DFT results

Q: What does PBE+D3(BJ) give for ordered Zn0.5Cd0.5Ga2O4 (F-43m, no. 216) ((001) in-plane biaxial strain of -4.5%)?
A: The calculated band gap is 2.19 eV.

Task: estimate the GW (G₀W₀@PBE) result for CdI2-type MgBr2 (P-3m1) (-1% biaxial strain in the (0001) plane).
Answer: calculated band gap 6.58 eV
Experiment gives unstrained MgBr2 (P-3m1) a band gap of 8.2 eV.

Q: What does GW (G₀W₀@PBEsol) give for rocksalt MgO?
A: The calculated band gap is 7.37 eV.
Experimentally, it has a band gap of 7.7 eV (direct, optical).

Q: What does rev-vdW-DF2 give for In1 La1 Pt4 (F-43m, no. 216)?
A: The calculated band gap is 0.00 eV.

Q: What does DFT (PBE) give for beta-Si3N4 (P63/m) (+2% biaxial strain in the (10-10) plane, other dimensions held)?
A: The calculated band gap is 3.93 eV.
Measurements on unstrained Si3N4 (Fd-3m) find a band gap of 5.05 eV.

Task: estimate the GW (G₀W₀@PBE) result for B1 In1 N2 (R3m, no. 160).
Answer: calculated band gap 1.63 eV

Q: What does DFT (PBEsol) give for H1 In1 O2 (Pmn21, no. 31)?
A: The calculated band gap is 1.97 eV.
When it is measured, the optical gap is 3.7 eV (at an unstated temperature, by diffuse reflectance, on a powder).

Q: What does PBE+D3(BJ) give for Br4 Ti1 (C2/c, no. 15) ((001) in-plane biaxial strain of -1.2%)?
A: The calculated band gap is 1.59 eV.

Q: What does TPSS give for ordered Sn0.4Ge0.2Si0.4 (R3m, no. 160)?
A: The calculated band gap is 0.00 eV.

Task: estimate the DFT-LDA result for Se4 Sn1 Zr1 (P2/m, no. 10) (keeping the TiSnSe4 lattice).
Answer: calculated band gap 0.00 eV

Q: What does hybrid DFT (HSE06) give for a two-dimensional crystal of S1 Se1 Ti1 (keeping the ZrSSe lattice)?
A: The calculated band gap is 1.18 eV.

Q: What does r²SCAN0 give for wurtzite CuI (P63mc)?
A: The calculated band gap is 3.61 eV.
Experimentally, CuI (sphalerite, F-43m) has a band gap of 3.06 eV (298 K).